Crystal; Symmetry; System; Functional; Remark; Result; experiment
Pb₃S₂Te; Immm; -; PET-OMAD-S (machine-learned potential); -; E_f -0.5 eV/atom; -
Ti2P2O9; P21/c; +1.6% uniaxial strain along [010]; DD-RSH-CAM; -; calculated band-gap energy 7.4 eV; -
Ba2MnB2O6; C2/m; spins alternating (010) planes; PBEsol; -; atomic volume 13 Å³/atom; -
Fe₃Co₄Ga₂; P-3m1; -; PBEsol; -; "D_calc 8.933 g cm⁻³; mean distance to the closest neighbouring atom 2.426 angstrom; lattice parameter along the a axis 3.972 angstrom; lattice parameter c 7.383 angstrom; mean distance between the gallium site and the 8 closest atoms 2.449 angstrom"; -
SnO2; P21; -; PBEsol; -; atomic volume 22 Å³/atom; SnO2 (P42/mnm): volume = 11.92 Å³/atom (diffraction)
Mn2P; P63/mmc; -; revTPSS; doubtful: it relaxed to a cell whose proportions differ from the given one's by over 8%; atomic volume 11 Å³/atom; Mn2P (P-62m): volume = 12.26 Å³/atom (diffraction)
NbRuCoPt; Pmmm; +3% (001) biaxial strain; SCAN; -; "DOS within ~0.2 eV of EF 0.688 states/eV per atom; ⟨vF⟩ 3.597 10⁵ m/s"; -
Zr₂ScNi₃; Immm; -; MACE-MPA-0 (machine-learned potential); -; incompressibility 108 GPa; -